{"compound": "ordered In0.5Ga0.5P", "space_group": "#156", "system": "(11-20) facet, 4.0-Å-thick slab", "method": "r²SCAN", "ionization potential [eV]": 5.87}
{"compound": "BiSbSeTe2", "system": "Vac_Te^{0} defect (next to 2 Bi and 1 Sb) in a sheet, 20-atom simulation cell", "method": "GGA-PBEsol", "remark": "doubtful", "ionization potential [eV]": 4.77}
{"compound": "CdS", "space_group": "#186", "system": "(10-10) facet, 7.3-Å-thick slab", "method": "GGA-PBEsol", "ionization potential [eV]": 5.88, "observed": "CdS (phase not stated): ionisation energy 7.26 eV (photothreshold)"}
{"compound": "ordered Cd0.5Mg0.5Cl2", "space_group": "#12", "system": "isolated sheet, layer number N = 1", "method": "PBE+D3(BJ)", "ionization potential [eV]": 7.92}
{"compound": "YNbO4", "space_group": "P2/c", "system": "(001) surface, 10.5 Å film", "method": "HSE06@PBE", "ionization potential [eV]": 8.40}
{"compound": "NiPS3", "space_group": "#12", "system": "isolated sheet, 2L", "method": "r²SCAN", "remark": "not the ground state", "ionization potential [eV]": 5.62, "observed": "NiPS3 (C2/m): ionisation energy 6.2 eV (UV photoelectron spectroscopy)"}
{"compound": "CdCl2", "space_group": "#115", "system": "isolated sheet, layer number N = 1", "method": "r2SCAN+D3(BJ)", "ionization potential [eV]": 8.32}
{"compound": "Pb3SSe2", "space_group": "#71", "system": "(100) facet, 4.3-Å-thick slab", "method": "GGA-PBEsol", "ionization potential [eV]": 4.81}
{"compound": "α-GeSe", "space_group": "#62", "system": "isolated sheet, 4L", "method": "HSE", "ionization potential [eV]": 4.85, "observed": "GeSe (orthorhombic (GeS-type, Pnma)): ionisation energy 5.47 eV (photoemission)"}
{"compound": "SnBiSbTe4", "system": "isolated sheet", "method": "r²SCAN", "ionization potential [eV]": 5.01}
{"compound": "PbSnOF2", "space_group": "#59", "system": "(100) facet, 15.9-Å-thick slab", "method": "GGA-PBEsol", "ionization potential [eV]": 5.91}
{"compound": "SiC3", "space_group": "#160", "system": "(11-20) facet, 8.5-Å-thick slab", "method": "r²SCAN", "ionization potential [eV]": 5.02}
{"compound": "ScSbSeTe2", "space_group": "#160", "system": "isolated sheet, layer number N = 1", "method": "LDA", "remark": "doubtful", "ionization potential [eV]": 5.29}
{"compound": "GaAlSb2", "space_group": "R3m", "system": "(11-20) surface, 8.7 Å film", "method": "HSEsol", "ionization potential [eV]": 5.13}
{"compound": "ScAgP2S6", "space_group": "#163", "system": "isolated sheet, 2L", "method": "PBE+D3(BJ)", "ionization potential [eV]": 6.11}
{"compound": "PbSnCl4", "system": "isolated sheet", "method": "GGA-PBEsol", "ionization potential [eV]": 6.85}